Simulation summary

We ran r2SCAN+D3(BJ) on a two-dimensional crystal of NaTaBr6 [C2/m, No. 12] (2-layer-thick film) and found that its electron affinity (EA) is 5.0 eV.

We ran OFR2 on MnPt5 [C2/m] (remark: not the ground state; doubtful: it includes the strain energy of another functional's geometry) and found that its formation energy is -0.2 eV atom⁻¹.

We ran HSE06 on the (001) surface plane of ScIrGa2 [P2_1/m, No. 11] (thickness t = 4.8 Å) and found that its work function φ is 4.1 eV.

When Sn2ZnO3 [Pmn2_1, No. 31] is calculated with r2SCAN+D3(BJ), the me* is 0.44 m0.

When RhPt2CuNi4 [I4/mmm, No. 139] is calculated with r2SCAN+rVV10, the theoretical band gap is 0.0 eV.

We ran LDA on an As_{O} center (site 3 of 4) in SrBi2O4 [C2/m, No. 12] (sublattice concentration 1/16) (remark: doubtful: it includes the strain energy of another functional's geometry) and found that its ΔE_sub is 5.3 eV.

When the (10-10) surface plane of TaWCo4 [P-3m1, No. 164] (thickness t = 4.0 Å) is calculated with r2SCAN, the net magnetic moment μ is 0.9 μB per atom.

We ran r2SCAN+rVV10 on a neutral Pd vacancy in WPd2 [Immm] (27-atom cell, Pd-rich) and found that its ΔEf is 2.7 eV.

When the (100) surface plane of W5Mo7 [C2/m, No. 12] (thickness t = 20.0 Å) is calculated with r2SCAN+SOC, the work function φ is 4.7 eV.

When Nb substituting for Ga in FeCo2Ga [Fm-3m] (1 in 8) is calculated with MACE-MPA-0 (machine-learned potential), the ΔE_sub is 1.2 eV.

We ran r2SCAN on ordered Rb0.6Li0.4I [Immm, No. 71] and found that its me* is 0.32 m0.

When a two-dimensional crystal of ScTaO4 [P2/m, No. 10] (3-layer-thick film) is calculated with r2SCAN+D3(BJ), the cleavage energy Ecl is 0.3 J/m2.

When a slab model of the (110) surface of TaNbWMo (with a thickness of about 9 Å) is calculated with HSE06, the theoretical band gap is 0.0 eV.

When Ir5Rh4Co [P4/mmm, No. 123] is calculated with PET-OMat-S (machine-learned potential), the bulk elastic modulus is 282 GPa.

When Au substituting for Cu in BaCuSn [P63/mmc] (1 in 8) is calculated with PBEsol, the DOS within ~0.4 eV of EF is 0.736 states/eV per atom.

We ran r2SCAN on a Bi_{Si} center (6-fold site) in Yb3Cu4Si4 [C2/m, No. 12] (sublattice concentration 1/12) (remark: doubtful: two programs disagree under PBEsol) and found that its DOS within ~0.4 eV of EF is 3.379 states/eV per atom.

When a V_{Ca} (q = 0) center in Ca2Ag3AlSn4 [P-4m2, No. 115] (30-atom host supercell) is calculated with r2SCAN, the DOS within ~0.4 eV of EF is 0.269 states/eV per atom.

When an O_{N} center (site 3 of 4) in Hf6ZrN7 [C2/m, No. 12] (sublattice concentration 1/21) is calculated with HSE06, the ΔE_sub is -0.9 eV.

When La substituting for Mo in WC-type MoN [P-6m2] (25% La) is calculated with PBEsol, the DOS within ~0.4 eV of EF is 0.371 states/eV per atom.

In experiments on SiO2 (P42/mnm), the optical gap is 8.75 eV (single crystal, 290 K, optical absorption threshold). When stishovite (SiO2) [P4_2/mnm, No. 136] is calculated with LDA, the theoretical band gap is 5.5 eV.

Experimentally, undoped Al2SiO5 (andalusite, Pnnm) has a band gap of 9.2 eV (300 K, normal-incidence specular reflectance). When a Bi_{Si} center in andalusite (Al2SiO5) (sublattice concentration 1/4) is calculated with revPBE0 (remark: doubtful: a hybrid seldom loses a moment, so this one has probably kept a false state from its start), the theoretical largest eigenvalue gap in the neighborhood of the Fermi level is 3.891 eV, the theoretical HOMO-LUMO energy gap ΔEHL is 0.000 eV, the net spin magnetisation per cell is 0.000 μ_B and the largest atomic spin magnetic moment is 0.000 μ_B.

When GaAl2PSb2 [Imm2, No. 44] is calculated with vdW-DF-cx, the me* is 0.18 m0.

We ran MS-B86bl on the (100) surface plane of CaPt2Ga2 [I4/mmm, No. 139] (thickness t = 6.1 Å) (remark: doubtful) and found that its DOS within ~0.2 eV of EF is 0.359 states/eV per atom.

When PdZn8 [I4/mmm] is calculated with LDA, the DOS within ~0.2 eV of EF is 0.233 states/eV per atom.

We ran HSE06 on the (11-20) surface plane of K2AgCoH6 [P-3m1, No. 164] (thickness t = 11.2 Å) and found that its surface formation energy is 0.3 J/m2.

When Zr2TiCo6P6 [Fmmm, No. 69] is calculated with PBEsol (remark: doubtful: it relaxed to a cell whose proportions differ from the given one's by over 8%), the formation energy is -1.0 eV atom⁻¹.

We ran r2SCAN+SOC on a Ga_{In} center in Mg7In [Fm-3m, No. 225] (sublattice concentration 1/8) (remark: doubtful) and found that its DOS within ~0.4 eV of EF is 0.374 states/eV per atom.

When GdPd2Ga2Si [Cmmm, No. 65] is calculated with HSE06, the theoretical band gap is 0.0 eV.

We ran r2SCAN on the (101) surface plane of CaLa2Cu2O6 [I4/mmm, No. 139] (thickness t = 7.4 Å) and found that its work function φ is 4.3 eV.

When the (110) surface plane of RhAu2Zn3 [P4/mmm, No. 123] (thickness t = 8.6 Å) is calculated with r2SCAN, the work function φ is 4.8 eV.

When the (11-20) surface plane of YPd2Si [P6_3/mmc, No. 194] (thickness t = 10.6 Å) is calculated with r2SCAN, the surface formation energy is 1.5 J/m2.

When the (11-20) surface plane of Mg2Pb3S3Se2 [R3m, No. 160] (thickness t = 8.1 Å) is calculated with r2SCAN (remark: doubtful: the cells may differ in a second way, such as a distortion that only some of them made, so their differences needn't come from the stated change), the theoretical band gap is 2.1 eV.